Computed values

C₂₂H₁₂S₂ [P2₁] was studied in PBEsol+D3(BJ), where its effective mass of electrons equals 2.10 m₀.

Sr₂GeO₄ [Cmce] (same cell size and shape as Sr₂SnO₄) was studied in DFT-PBEsol, where its bulk modulus B equals 51 GPa.

Within DFT-HSE06, Sr₂TaNbN₂O₄ [I4] is found to have a lattice parameter a of 5.572 Å, a c of 8.548 Å, a density of 6.772 g/cm3 and a mean nearest-neighbour distance of 2.049 Å.

When YCo2Si2 (I4/mmm) at ambient pressure is measured, a = 3.888, c = 9.734 Å (powder, X-ray diffraction). Within DFT-r2SCAN, YCo₂Si₂ [I4/mmm] (pressure: 20 GPa) is found to have a lattice parameter a of 3.731 Å, a c of 9.365 Å, a density of 6.699 g/cm3, a mean nearest-neighbour distance of 2.333 Å, a minimum distance from Y to its nearest neighbors of 2.893 Å and a maximum first-shell Y–neighbour separation r_max of 2.994 Å.

Within r²SCAN+D3(BJ), HfZrSTeSe₂ [Pm] ((100) in-plane biaxial strain of -0.75%) is found to have an E(ε) − E(0) of 1.351 meV atom⁻¹ and an average of the two in-plane principal stresses (tension taken as positive) of -1.008 GPa.

Within DFT-HSE06, α-BaZrP₂O₈ (remark: doubtful) is found to have a hole conductivity effective mass (directional harmonic mean) of 2.635 m₀.

Al₇P₆Sb [Cm] was studied in DFT-PBEsol, where its ΔH_f equals -0.48 eV/atom.

Within rSCAN, alpha-cristobalite SiO2 [P41212] (+1.5% shear strain between [001] and [110]) is found to have a hole conductivity effective mass (directional harmonic mean) of 1.870 m₀, an E(ε) − E(0) of 0.767 meV atom⁻¹ and a shearing stress of 1.143 GPa.

EuPd₅ [F-43m] was studied in DFT-r2SCAN, where its lowest Γ-point phonon frequency excluding acoustic modes (imaginary reported as negative) equals 52.56 cm⁻¹.

Within LDA+SOC, UCd₂O₅ [C2/c] is found to have a calculated minimum vertical band gap of 1.725 eV.

PbBiPO₆ [P312] was studied in SevenNet-0 (machine-learned potential), where its lowest Γ-point phonon frequency excluding acoustic modes (imaginary reported as negative) equals 66.94 cm⁻¹.

InCuFe₂S₄ [I-42m] was studied in DFT-r2SCAN, where its magnetization M equals 0.00 μB per atom.

Within DFT-r2SCAN, Pb₃CdSSe₃ [Cm] is found to have a ΔH_f of -0.67 eV/atom.

Within PET-MAD-S 1.6 (machine-learned potential), β-BaCu₂S₂ (+0.75% strain applied along the [110] axis) (remark: without LO-TO splitting) is found to have a highest phonon wavenumber at q = 0 (without LO–TO splitting) of 296 cm⁻¹.

Within DFT-r2SCAN, K₂Sn₄SeS₇ [P1] ((010) in-plane biaxial strain of +3%) is found to have a cell volume per atom of 31.9 Å^3/atom.

Within DFT-PBEsol, Ni₂CuSn₄ [R-3m] is found to have a C33 of 168.4 GPa, a C44 of 56.10 GPa, a VRH Poisson's ratio of 0.302, a longitudinal sound velocity v_l (polycrystalline) of 4.406 km/s, a S-wave velocity of the polycrystalline material of 2.348 km/s and a Debye temperature from elastic wave velocities of 296.0 K.